Crystal; Symmetry; Case; Theory; Remark; Result; experiment
Ga3AlN2P2; Cm; -0.75% uniaxial strain along [010]; DFT-HSE06; -; calculated band gap 0.8 eV; -
ZnZrO₃; Pnma; -; DFT-r2SCAN; -; volume 11 Å³/atom; -
wurtzite GaAs; P6₃mc; -0.5% (112̄0) biaxial strain; DFT-HSE06; -; calculated smallest direct gap 1.429 eV; unstrained GaAs (sphalerite, F-43m): band gap 1.43 eV (at Γ)
Hf₃IrAl₃Si₂; P6̄2m; -; TPSS; -; energy of formation -0.7 eV/atom; -
ScAu2Sb; I4/mmm; -; DFT-r2SCAN; -; "density of states within about 0.2 eV of the Fermi level 0.375 states/eV per atom; mean Fermi velocity 7.772 10⁵ m/s; Drude plasma energy (mean over directions) 5.993 eV; Drude plasma energy (in the basal plane) 5.248 eV; Drude plasma energy (along c) 7.257 eV; resistivity times mean free path, ρλ (mean over directions) 12.75 10⁻¹⁶ Ω m²"; -
SrYAgSe₃; Cmcm; -; DFT-r2SCAN; -; volume 26 Å³/atom; -
TaNbCu₃In₃; P4mm; -; PET-OMAD-S (machine-learned potential); -; energy of formation 0.2 eV/atom; -
SiSe₂; Ibam; -; DFT-r2SCAN; without LO-TO splitting; top optical phonon 491 cm-1; SiSe2 (bulk chain structure of edge-sharing tetrahedra, Ibam): highest zone-centre phonon 515 cm⁻¹ (Raman)
NiCuIn₄; P4/mmm; -; DFT-HSE06; -; lowest optical phonon at the zone centre (negative if imaginary) 71.58 cm⁻¹; -
Y₂IrRh; Fm3̄m; -; r²SCAN+D3(BJ)-ATM; -; energy of formation -0.9 eV/atom; -
Ni₂SnIn; P4/mmm; -; DFT-HSE06; -; calculated band gap 0.0 eV; -
PdAgO2; Pmmm; +2% biaxial strain in the (001) plane; DFT-HSE06; -; volume 14 Å³/atom; -
LaGe₂NbO₈; I4̄m2; -; PET-OMat-S (machine-learned potential); without LO-TO splitting; top optical phonon 827 cm-1; -
HfNbSn; Fmm2; -; DFT-HSE06; -; volume 20 Å³/atom; -
HfTeF₂; R3m; -; DFT-r2SCAN; -; hole mass (harmonic mean over directions) 0.327 m_e; -
greenockite (CdS); -; +1.5% (112̄0) biaxial strain, out-of-plane dimension fixed; PBEsol+D3(BJ)+SOC; -; calculated band gap 0.9 eV; unstrained CdS (P63mc): band gap 2.42 eV
MnSnO3; R-3; on the lattice of MgSnO3; SevenNet-l3i5 (machine-learned potential); without LO-TO splitting; top optical phonon 631 cm-1; -
Rb₂TeCl₄I₂; I4/m; at the lattice parameters of Cs₂TeCl₄I₂; vdW-DF3-opt2; -; calculated smallest direct gap 2.091 eV; -
PtCl2Br2; P2/m; -; r²SCAN+D3(BJ); doubtful; lowest optical phonon at the zone centre (negative if imaginary) 53.30 cm⁻¹; -
CdHe2HfF6; Fm-3m; -; DFT (LDA); -; volume 14 Å³/atom; -
Y₂O₃; Pbcn; pressurized to 15 GPa; DD-r²SCANH; -; calculated smallest direct gap 7.233 eV; Y2O3 (Ia-3) at ambient pressure: band gap 5.6 eV (approximate value)
BaCu2; P6/mmm; -; DFT-PBEsol; -; elastic Debye temperature 211.9 K; -
Ti₃CuAl₂; P2/m; -; DFT (LDA); -; density of states within about 0.2 eV of the Fermi level 1.057 states/eV per atom; -
LaScCu₂O₂Te₂; P4mm; at the lattice parameters of YScCu₂O₂Te₂; DFT-HSE06; -; calculated band gap 1.2 eV; -